First-principles data

Within GGA-PBEsol, Fe5Zr (F-43m, no. 216) is found to have a magnetization M of 1.69 Bohr magnetons per atom.
Within rVV10, HfSe2Te2Zr (Cm, no. 8) is found to have a V/N of 28.7 Å³/atom.
Within r²SCAN, W3VC2N2 (R-3m) is found to have a volumetric mass density of 13.70 g/cm³, a mean nearest-neighbour distance of 2.127 Å, a unit-cell parameter a of 3.036 Å, a cell length c of 29.80 Å and an average nearest-neighbor distance at the 6-coordinate W site of 2.170 Å.
full-Heusler InNi2Ti was studied in TM, where its ΔEf equals -0.39 eV per atom. As measured, it has a formation enthalpy of -114 kJ/mol (by high-temperature direct reaction calorimetry).